Computed values

Q: What does DFT-HSE06 give for monoclinic caesium tetrafluorobromate (CsBrF4) (space group C2/m, No. 12) (remark: without LO-TO splitting)?
A: The highest optical phonon frequency at Γ is 538 1/cm.

Task: estimate the DFT-r2SCAN result for tetragonal potassium magnesium chloride (KMgCl3) (space group P4/mbm, No. 127) (remark: without LO-TO splitting).
Answer: highest optical phonon frequency at Γ 286 1/cm

Task: estimate the r2SCAN+D4 result for tetragonal Li2IBr (space group P4mm, No. 99) (remark: without LO-TO splitting).
Answer: highest optical phonon frequency at Γ 299 1/cm

Task: estimate the DFT-r2SCAN result for monoclinic CsNb2O5F (space group Cc, No. 9) (remark: without LO-TO splitting).
Answer: highest optical phonon frequency at Γ 914 1/cm

Experiment gives BN (R3m) a highest zone-centre phonon of 1366 cm⁻¹ (rhombohedral, ABC stacking, powder, Raman spectroscopy).
Q: What does r2SCAN+D4 give for r-boron nitride (space group R3m, No. 160) (remark: without LO-TO splitting)?
A: The highest optical phonon frequency at Γ is 1375 1/cm.

Measurements on LuAsO4 (I41/amd) find a highest zone-centre phonon of 905 cm⁻¹ (polarised Raman).
Q: What does DFT-r2SCAN give for xenotime-type lutetium arsenate (remark: without LO-TO splitting)?
A: The highest optical phonon frequency at Γ is 890 1/cm.

Task: estimate the DFT-r2SCAN result for rhombohedral Na3InCl4 (space group R3m, No. 160) (remark: without LO-TO splitting).
Answer: highest optical phonon frequency at Γ 135 1/cm

Q: What does DFT-r2SCAN give for tetragonal Cs2AlH5 (space group P4/mmm, No. 123) (remark: without LO-TO splitting)?
A: The highest optical phonon frequency at Γ is 1510 1/cm.

Q: What does DFT-r2SCAN give for LiMgN (space group P4/nmm) (remark: without LO-TO splitting)?
A: The highest optical phonon frequency at Γ is 636 1/cm.

Q: What does DFT-r2SCAN give for orthorhombic potassium tritelluride (K2Te3) (space group Pnma, No. 62) (remark: without LO-TO splitting)?
A: The highest optical phonon frequency at Γ is 158 1/cm.

Task: estimate the DFT-r2SCAN result for β-strontium cyanamide (remark: without LO-TO splitting).
Answer: highest optical phonon frequency at Γ 2040 1/cm

Task: estimate the DFT-r2SCAN result for trigonal KAu3S2 (space group P-3m1, No. 164) (remark: without LO-TO splitting).
Answer: highest optical phonon frequency at Γ 338 1/cm

Q: What does r2SCAN+rVV10 give for Sr3GeO (space group Pnma) (remark: without LO-TO splitting)?
A: The highest optical phonon frequency at Γ is 371 1/cm.

Experiment gives Na2CO3 (C2/m) a highest zone-centre phonon of 1425 cm⁻¹ (film, 80 K, infrared absorption).
Task: estimate the DFT-r2SCAN result for monoclinic soda ash (Na2CO3) (space group C2/c, No. 15) (remark: without LO-TO splitting).
Answer: highest optical phonon frequency at Γ 1456 1/cm

Q: What does r2SCAN+rVV10 give for monoclinic InGa3O6 (space group Cm, No. 8) (remark: without LO-TO splitting)?
A: The highest optical phonon frequency at Γ is 745 1/cm.

Q: What does DFT-r2SCAN give for thallium indium disulfide-III (remark: without LO-TO splitting)?
A: The highest optical phonon frequency at Γ is 289 1/cm.